First-principles data

Mg5Zn2O7 (space group #166) by DFT (PBE) → calculated band-gap energy 3.0 eV
Sc2Ti2O7 (space group #12), -0.75% [100] uniaxial strain by AM05 → calculated band-gap energy 3.7 eV
CdHg2S3 (space group Cm) by DFT (r2SCAN) → calculated band-gap energy 0.3 eV
wurtzite GaN, at 9 GPa by GW (G₀W₀@PBE) → calculated band-gap energy 3.2 eV [lab value: GaN (wurtzite, P63mc) at ambient pressure: band gap = 3.51 eV (2 K)]
YAl3O6 (space group #146) by hybrid DFT (HSE06) → calculated band-gap energy 6.8 eV
PtNi3Al4 (space group #146), at 6 GPa by DFT (PBE) → calculated band-gap energy 0.0 eV
TaMoSTe3 (space group P3m1), +2.25% shear strain between [1-100] and [0001] by rev-vdW-DF2 → calculated band-gap energy 0.0 eV
WTiC (space group #160), constrained to the ZrTiC lattice by DFT (PBEsol) → calculated band-gap energy 0.0 eV
ordered ZnS0.75Se0.25 (space group #6) by mBJ → calculated band-gap energy 3.3 eV
ordered SnSe0.5S0.5 (space group #26) by vdW-DF → calculated band-gap energy 1.2 eV
ordered Ge0.75Si0.25O2 (space group #12) by optB88-vdW → calculated band-gap energy 1.8 eV
Ba2S3 (space group #109), +1.5% [001] uniaxial strain by HSE06@PBE → calculated band-gap energy 2.6 eV
BaPbFeBiO6 (space group #216), without spin polarization by DFT (PBEsol) → calculated band-gap energy 0.0 eV
NiCo2SiGe (space group #156), sheared by +2.25% between the [11-20] and [0001] axes by revTPSS → calculated band-gap energy 0.0 eV
orthorhombic LaLuO3, at 4 GPa by PBE0@PBE → calculated band-gap energy 8.3 eV [lab value: LaLuO3 (Pnma): optical gap = 5.6 eV (at an unstated temperature, on a single crystal)]
Pb3Ti2SnO9 (space group #8) by SCAN → calculated band-gap energy 2.7 eV
K3Mn2Cl7 (space group I4/mmm) by hybrid DFT (HSE06) → calculated band-gap energy 4.1 eV
Mg3S2Te (space group #156) by DFT (r2SCAN) → calculated band-gap energy 1.9 eV
Li6CuGa (space group #187) by WC → calculated band-gap energy 0.0 eV
KLaSn2O6 (space group #38), biaxially strained by -2% in the (010) plane by HSE06@PBE → calculated band-gap energy 3.0 eV
In2ScGaO6 (space group #187) by hybrid DFT (HSE06) → calculated band-gap energy 3.5 eV
VSSe, freestanding sheet by hybrid DFT (HSE06) (remark: doubtful: the run may have ended in a false, metastable or unconverged electronic or spin state) → calculated band-gap energy 0.0 eV
AlBN2 (space group #160), at 5 GPa by DFT (LDA) → calculated band-gap energy 3.0 eV
Ga2InPAs2 (space group I-4m2) by DFT (r2SCAN) → calculated band-gap energy 0.9 eV